monoclinic ordered Ta0.6Nb0.4C (space group Cm), ε_[001] = +1%, uniaxial by optB88-vdW -> calculated band gap 0.0 eV
trigonal Si3Ge2Sn (space group P3m1), (0001)-plane biaxial strain: +0.5% by B3LYP -> calculated band gap 1.3 eV
AgBiSe2 (space group I41/amd) by r²SCAN+rVV10 (remark: doubtful: the gap is so narrow that the bands may be crossed or inverted) -> calculated band gap 0.1 eV [measured: AgBiSe2 (P-3m1): band gap 0.6 eV (at an unstated temperature)]
MoSSe (space group P-6m2) by optB88-vdW -> calculated band gap 0.5 eV [measured: MoSSe (Janus 1H monolayer, P3m1): optical gap 1.75 eV (monolayer, 77 K, photoluminescence)]
hexagonal gallium mononitride, ε_[0001] = -2%, uniaxial by HSE06@PBE -> calculated band gap 3.3 eV [measured: unstrained GaN (wurtzite, P63mc): band gap 3.4 eV (at Γ)]
trigonal ordered Cd0.5Zn0.5Te (space group P3m1) by DFT-LDA -> calculated band gap 0.6 eV
rhombohedral TaLiF3 (space group R-3) by GGA-PBE -> calculated band gap 0.3 eV
tetragonal ordered Ga0.5Sc0.5N (space group P-4m2) by GGA-PBE -> calculated band gap 1.8 eV
alpha-lithium metagallate by DFT-LDA -> calculated band gap 4.0 eV [measured: LiGaO2 (orthorhombic, Pna21): band gap 5.6 eV]
hexagonal SnCdS2 (space group P-6m2) by r²SCAN -> calculated band gap 0.0 eV
orthorhombic ordered W0.25Mo0.75Te2 (space group Pmm2), +1% [100] uniaxial strain, lateral dimensions fixed by rev-vdW-DF2 -> calculated band gap 0.7 eV
trigonal Zn2Mg2S3Se (space group P3m1) by DFT-LDA -> calculated band gap 1.5 eV
trigonal Ga2InP3 (space group P3m1) by GW (G0W0@PBE) -> calculated band gap 1.7 eV
Ga7P4As3 (space group R3), +0.5% biaxial strain in the (0001) plane by HSE06@PBE -> calculated band gap 2.0 eV
stannous sulfide (SnS), ultrathin sheet, uniaxial Δa/a_0 = +3.2% at fixed transverse dimensions, with a the shortest lattice vector by GGA-PBEsol (remark: doubtful: the k-points may have missed a band edge, or a crossing of bands) -> calculated band gap 1.3 eV
rhombohedral magnesium germanium diphosphide (MgGeP2) (space group R-3m) by GGA-PBEsol -> calculated band gap 0.0 eV [measured: MgGeP2 (sphalerite, F-43m): band gap 2.0 eV]
Mg4SSeTe2 (space group P-42m), +1% biaxial strain in the (001) plane, other dimensions held by HSE06@PBE -> calculated band gap 2.5 eV
monoclinic ordered Ge0.5Si0.5O2 (space group C2), ε_[100] = +1.5%, uniaxial by rSCAN -> calculated band gap 4.9 eV
rhombohedral sodium metathioantimonite (NaSbS2) (space group R-3m) by rev-vdW-DF2 -> calculated band gap 1.0 eV [measured: NaSbS2 (C2/c): optical gap 1.73 eV (at room temperature, by diffuse reflectance, on a powder)]
orthorhombic ZrVN2Cl (space group F222) by PBEsol+U -> calculated band gap 0.0 eV
orthorhombic TaBiPb2O6 (space group Amm2) by HSE06@PBE -> calculated band gap 2.4 eV
orthorhombic Al2NiCo (space group Cmmm), under biaxial strain of +1% in the (001) plane, other dimensions fixed by PW91 -> calculated band gap 0.0 eV
tetragonal CaNa2H2Cl2 (space group P4/mmm) by HSE -> calculated band gap 3.8 eV
rhombohedral GaInTe3 (space group R32) by HSE06+D3(BJ)-ATM -> calculated band gap 0.0 eV
AgLaNCl (space group R3m) by HSE06@PBE -> calculated band gap 2.7 eV
hexagonal La2O2S (space group P-3m1), +1.2% biaxial strain in the (11-20) plane by HSE06@PBE -> calculated band gap 4.2 eV
rhombohedral bismuth antimonide (BiSb) (space group R3m) by PBE+D3(BJ) -> calculated band gap 0.0 eV
cubic perovskite strontium tin oxide by GGA-PBEsol (remark: doubtful) -> calculated band gap 1.4 eV [measured: SrSnO3 (Pnma): band gap 3.9 eV (powder, 295 K, UV-Vis-NIR reflectance)]
L12 Ni3Fe, (001)-plane biaxial strain: +2% by GGA-PBE -> calculated band gap 0.0 eV
In3PAsSb (space group P3m1) by GGA-PBE -> calculated band gap 0.0 eV
trigonal MoNb2TiN4 (space group P3m1), (11-20)-plane biaxial strain: -1% by GGA-PBEsol -> calculated band gap 0.0 eV
β-PtO2 (space group Pnnm), +2.4% biaxial strain in the (001) plane, other dimensions held by HSE06@PBE -> calculated band gap 1.4 eV [measured: PtO2 (P-3m1): band gap 1.8 eV (nanostructure, quoted from Jin et al.)]